Simulation summary

[LDA] sphalerite-type Al0.83Sc0.17N with La occupying 4.17% of the cation sublattice, σ = 0, single SQS configuration, Al38Sc8La2N48 (remark: not checked against measurements): a-axis length = 4.466 Å
[PBEsol] Ca3Hf2O7 (Ruddlesden-Popper), (001) film at -2% biaxial strain, space group Cmc21, the ideal Ruddlesden-Popper cell's axes a ≤ b (remark: not checked against measurements): unit-cell dimension a = 3.922 Å, lattice constant b = 3.922 Å, cell length c = 20.053 Å, cell volume divided by the number of formula units = 154.21 Å³, average bond angle at anions shared by neighboring octahedra = 145.5 °
[LDA] wurtzite GaN with Zn on 16.7% of the cation sites and Hf on 16.7% of the cation sites, (0001) film at 0% biaxial strain, one quasi-random Ga32Zn8Hf8N48 cell (remark: not checked against measurements): a-axis length = 3.230 Å, c-axis length = 5.172 Å
[PBEsol] rock-salt niobium(IV) carbide (Fm-3m): unit cell dimension a = 4.4497 Å; vs experiment: a = 4.5 Å (fcc)
[r2SCAN] polar orthorhombic (Pca21) Hf0.5Zr0.5O2 with Y on 12.5% of the cation sites, Ti on 6.25% of the cation sites and compensating vacancies on 3.12% of the O sites, stress-free, one quasi-random Hf13Zr13Y4Ti2O62 cell (remark: not checked against measurements): a-axis length = 5.228 Å, b = 5.100 Å, c-axis length = 5.110 Å
[LDA] planar-constrained hexagonal h-ZnO with 66.7% of the cations replaced by Mg, +2% biaxial strain relative to the wurtzite phase's (0001) plane, one Mg32Zn16O48 SQS cell (remark: not checked against measurements): a-axis length = 3.293 Å, c-axis length = 4.365 Å
[r²SCAN+rVV10] Sr2TiO4 (Ruddlesden-Popper), (001) film at -3% biaxial strain, space group Cmce, the ideal Ruddlesden-Popper cell's axes a ≤ b (remark: not checked against measurements): unit-cell dimension a = 3.760 Å, lattice constant b = 3.760 Å, cell length c = 12.872 Å, cell volume divided by the number of formula units = 90.97 Å³, average bond angle at anions shared by neighboring octahedra = 169.5 °
[HSE06] w-AlN with 12.5% of the cation sites occupied by Mg and 12.5% by Zr (dopants in fully substituted c-axis columns), relaxed lattice, Al36Mg6Zr6N48 simulation cell (remark: not checked against measurements): a-axis length = 3.212 Å, c-axis length = 4.995 Å
[r²SCAN+rVV10] TiO2 in the rutile structure with Al on 2 of the Ti sites and 1 O site left vacant in 8 formula units, lowest-energy arrangement considered, -2% biaxial epitaxial strain, (110) film, space group Cm, No. 8, ideal rutile axes ordered a ≤ b (remark: not checked against measurements): unit-cell dimension a = 4.525 Å, lattice constant b = 4.525 Å, cell length c = 2.895 Å, cell volume divided by the number of formula units = 29.58 Å³, largest departure of a unit-cell angle from 90° = 3.7 °
[LDA] layered hexagonal (held flat) GaN with Mg on 25% of the cation sites and Ti on 25% of the cation sites, stress-free, one quasi-random Ga24Mg12Ti12N48 cell (remark: not checked against measurements): a-axis length = 3.396 Å, c-axis length = 4.377 Å
[r2SCAN] rock salt AlN with Mg on 33.3% of the cation sites and Ta on 16.7% of the cation sites, stress-free, one quasi-random Al24Mg16Ta8N48 cell (remark: not checked against measurements): a-axis length = 4.219 Å
[LDA] SrTiO3 in the perovskite structure with 1 vacant Ti site and 2 vacant O sites for every 4 formula units, most stable configuration found, fully relaxed, monoclinic Cm, pseudocubic a ≤ b ≤ c (remark: not checked against measurements): unit-cell dimension a = 3.783 Å, lattice constant b = 3.818 Å, cell length c = 3.978 Å, cell volume divided by the number of formula units = 57.34 Å³, average bond angle at anions shared by neighboring octahedra = 166.1 °, largest departure of a unit-cell angle from 90° = 3.7 °
[LDA] polar orthorhombic (Pca21) Hf0.5Zr0.5O2 with Sr on 6.25% of the cation sites and compensating vacancies on 3.12% of the O sites, (111) epitaxial film, 0% biaxial strain, alloy modeled by one Hf15Zr15Sr2O62 SQS (remark: not checked against measurements): a-axis length = 5.215 Å, b = 5.003 Å, c-axis length = 5.064 Å
[LDA] B-substituted wurtzite GaN (4.17% cation-site substitution), (0001) epitaxial film, -2% biaxial strain, alloy modeled by one Ga46B2N48 SQS (remark: not checked against measurements): a-axis length = 3.064 Å, c-axis length = 5.150 Å
[PBEsol] La-substituted wurtzite GaN (8.33% cation-site substitution), (0001) epitaxial film, -1% biaxial strain, alloy modeled by one Ga44La4N48 SQS (remark: not checked against measurements): a-axis length = 3.220 Å, c-axis length = 5.287 Å
[LDA] polar orthorhombic (Pca21) HfO2 with Y on 12.5% of the cation sites, Ce on 6.25% of the cation sites and compensating vacancies on 3.12% of the O sites, stress-free, one quasi-random Hf26Y4Ce2O62 cell (remark: the polar phase is strongly distorted): a-axis length = 5.170 Å, b = 5.065 Å, c-axis length = 5.072 Å
[r2SCAN] BaZn2Si2 (I4/mmm): unit cell dimension a = 4.494 Å, unit cell dimension c = 10.117 Å; vs experiment: a = 4.5, c = 10.2 Å
[LDA] rutile TiO2 supercell (8 formula units) with 2 Sc and 2 Sb substituting for Ti atoms, most stable configuration found, fully relaxed, C2/m symmetry, ideal rutile axes, a ≤ b (remark: not checked against measurements): unit-cell dimension a = 4.627 Å, lattice constant b = 4.627 Å, cell length c = 3.032 Å, cell volume divided by the number of formula units = 32.45 Å³, largest departure of a unit-cell angle from 90° = 1.4 °
[r2SCAN] zinc blende AlN with In on 8.33% of the cation sites, stress-free, one quasi-random Al44In4N48 cell (remark: not checked against measurements): a-axis length = 4.420 Å
[r²SCAN+rVV10] Pca21-phase ZrO2 in which Si fills adjacent cation planes normal to a in turn, on 12.5% of the cation sites, relaxed lattice, Zr28Si4O64 simulation cell (remark: not checked against measurements): a-axis length = 5.205 Å, b = 5.016 Å, c-axis length = 5.059 Å
[r2SCAN] Li2AgIn (F-43m): unit cell dimension a = 6.5448 Å; vs experiment: a = 6.58 Å (X-ray powder diffraction)
[r2SCAN] Ni2Zn3Si (Fd-3m): unit cell dimension a = 10.590 Å; vs experiment: a = 10.718 Å (eta (unfilled Ti2Ni type))
[LDA] wurtzite GaN with Gd on 8.33% of the cation sites, (0001) film at -3% biaxial strain, one quasi-random Ga44Gd4N48 cell (remark: not checked against measurements): a-axis length = 3.113 Å, c-axis length = 5.286 Å
[PBEsol] perovskite KNbO3, (001) film at +3% biaxial strain, space group Amm2, pseudocubic axes a ≤ b (remark: not checked against measurements): unit-cell dimension a = 4.125 Å, lattice constant b = 4.125 Å, cell length c = 3.913 Å, cell volume divided by the number of formula units = 66.57 Å³, average bond angle at anions shared by neighboring octahedra = 169.2 °